Th2Ag (I4/mcm): calculated and measured properties

### Lattice constant a
| source | value | notes |
|---|---|---|
| lab | 7.56 Å | CuAl2 type |
| lab | 7.581 Å | C16 |
| r2SCAN meta-GGA | 7.61 Å | calculated |

### Volume
| source | value | notes |
|---|---|---|
| lab | 28.06 Å³/atom | diffraction |
| SevenNet-0 (machine-learned potential) | 28.27 Å³/atom | calculated |
| DFT (PBEsol) | 26.77 Å³/atom | calculated |
| SevenNet-l3i5 (machine-learned potential) | 28.31 Å³/atom | calculated |
| DFT (PBE) | 28.17 Å³/atom | calculated |
| r²SCAN+rVV10 | 27.53 Å³/atom | calculated |
| optB88-vdW | 28.11 Å³/atom | calculated |
| r²SCAN+D3(BJ)-ATM | 27.65 Å³/atom | calculated |
| PET-MAD-S 1.6 (machine-learned potential) | 27.91 Å³/atom | calculated |
| r2SCAN meta-GGA | 28.04 Å³/atom | calculated |
| PET-OMat-S (machine-learned potential) | 28.27 Å³/atom | calculated |